In experiments on Ag2WO4 (Fd-3m), the band gap is 3.21 eV (powder, diffuse reflectance). HSE06 with spin-orbit coupling predicts that spinel Ag2WO4 (structure relaxed at the r²SCAN level) has a calculated band gap of 3.22 eV. r2SCAN-L gives PrB6 (Pm-3m) (remark: 4f levels left out) a calculated band gap of 0.00 eV. When TlBr (Pm-3m) is measured, the band gap is 2.68 eV. G0W0@PBE gives CsCl-type TlBr (at the r2SCAN+rVV10 geometry) a calculated band gap of 3.03 eV. When CuInTe2 (I-42d) is measured, the band gap is 0.95 eV. HSE06 with spin-orbit coupling predicts that chalcopyrite CuInTe2 (at the r2SCAN+rVV10 geometry) has a calculated band gap of 0.77 eV.